We ran r2SCAN on a neutral Ga-on-Sb antisite in zinc-blende GaSb (F-43m) (32-atom cell) and found that its calculated widest band gap in the vicinity of the Fermi level is 0.370 eV and its calculated HOMO-LUMO gap is 0.000 eV. In the lab, undoped GaSb (F-43m) shows a band gap of 0.68 eV (300 K).
We ran PBE on WMoO₆ (P4/n) and found that its calculated widest band gap in the vicinity of the Fermi level is 0.830 eV and its calculated HOMO-LUMO gap is 0.830 eV.
We ran LDA on a substitutional B impurity at the Zn site in rhombohedral ordered Cd0.5Zn0.5Te (R3m) (1/7 substitution) and found that its calculated widest band gap in the vicinity of the Fermi level is 0.313 eV and its calculated HOMO-LUMO gap is 0.000 eV.
We ran HSE06@PBE on a neutral S interstitial in W2S3Se (P3m1) (24-atom cell) and found that its calculated widest band gap in the vicinity of the Fermi level is 0.780 eV and its calculated HOMO-LUMO gap is 0.780 eV.
When wakefieldite (yttrium vanadate) is calculated with PBEsol, the calculated widest band gap in the vicinity of the Fermi level is 2.915 eV and the calculated HOMO-LUMO gap is 2.915 eV. Experimentally, it has an optical gap of 3.7 eV (powder, 295 K, inflection point of the photoluminescence excitation edge).
When antimony incorporated on the tin sublattice (SbSn) in SnGeO₄ (Cmmm) (1 in every 4 substituted) is calculated with PBEsol, the calculated widest band gap in the vicinity of the Fermi level is 0.452 eV and the calculated HOMO-LUMO gap is 0.000 eV.
When Te substituting for Se in Pb2SSe (R-3m) (1 in 7) is calculated with HSE03, the calculated widest band gap in the vicinity of the Fermi level is 0.902 eV and the calculated HOMO-LUMO gap is 0.902 eV. When undoped PbS0.5Se0.5 (alloy, Fm-3m) is measured, the band gap is 0.33 eV (300 K).
When gallium incorporated on the silicon sublattice (GaSi) (site 1 of 2) in GeSi₃O₈ (P-4) (1 in every 6 substituted) is calculated with PBEsol+D3, the calculated widest band gap in the vicinity of the Fermi level is 4.266 eV and the calculated HOMO-LUMO gap is 0.251 eV.
When Cu₂HgBr₄ (I-42m) is calculated with HSE06, the calculated widest band gap in the vicinity of the Fermi level is 1.527 eV and the calculated HOMO-LUMO gap is 1.527 eV.
We ran r²SCAN0 on InAl2P2As (P3m1) and found that its calculated widest band gap in the vicinity of the Fermi level is 2.302 eV and its calculated HOMO-LUMO gap is 2.302 eV.
When a neutral Te-on-Se antisite (site 2 of 2) in Cd3SeTe2 (P3m1) (36-atom cell) is calculated with PBE0@PBE, the calculated widest band gap in the vicinity of the Fermi level is 1.845 eV and the calculated HOMO-LUMO gap is 1.845 eV.
We ran WC on a free-standing 2D crystal of aluminium nitride and found that its calculated widest band gap in the vicinity of the Fermi level is 3.696 eV and its calculated HOMO-LUMO gap is 3.696 eV.